Calculated properties

crystal; space group; system; method; remark; calculated band gap [eV]; observed
CdGa2O4 spinel; -; -; PBE0@PBE; -; 3.77; band gap = 3.5 eV (powder, diffuse reflectance)
CoCu2; I4/mmm; +2% biaxial strain in the (110) plane; DFT (PBE); -; 0.00; -
Pd3Ge; Pm-3m; -; DFT (PBEsol); -; 0.00; -
CuIn; Pm-3m; -; revTPSS; -; 0.00; -
LiNbO2; P63/mmc; +2% biaxial strain in the (11-20) plane; HSE06@PBE; -; 2.21; -
CaHgF4; Cmmm; -; PBE0; -; 5.24; -
InGaAl2P3As; Amm2; Amm2 order with 100% unlike pairs; DFT (r2SCAN); -; 1.71; -
Al6Se5S; -; sheet, +2% biaxial strain in its plane; LAK; -; 2.61; -
vacancy-ordered double perovskite Cs2PtI6; -; -; DFT-LDA; -; 0.44; optical gap = 1.3 eV (powder, UV-vis-NIR with integrating sphere)
ordered In0.625Ga0.375Te0.375Se0.625; Cm; -2% uniaxial strain along [010]; DFT-LDA; -; 0.23; -
LaLuO3; P3m1; -0.8% biaxial strain in the (0001) plane; GW (G₀W₀@PBE); doubtful: the result may have an error that comes from the set-up or the analysis; 5.09; unstrained LaLuO3 (perovskite, Pnma): optical gap = 5.6 eV
Ba2ZrSnO6; Fm-3m; at 6 GPa; MS2; -; 4.95; BaZr0.5Sn0.5O3 (alloy, Pm-3m) at ambient pressure: band gap = 4.2 eV (UV-vis diffuse reflectance at room temperature)
ordered Ge0.5Sn0.5TiS3; P4/mmm; -; DFT (PBEsol); -; 0.00; -
zinc-blende Si0.5Ge0.5; -; +1.2% biaxial strain in the (110) plane; GFN1-xTB (tight binding); -; 0.29; Si0.5Ge0.5 (alloy, amorphous): optical gap = 1.43 eV (film, hydrogenated a-Si,Ge:H, about 50 at.% Ge, magnetron sputtered, Tauc plot)
ordered Ga0.5Al0.5Sb; P3m1; -; PBEsol+D3(BJ); -; 0.31; -
ordered GaTe0.25Se0.75; P3m1; -0.75% uniaxial strain along [1-100]; HSE06@PBE; -; 1.17; -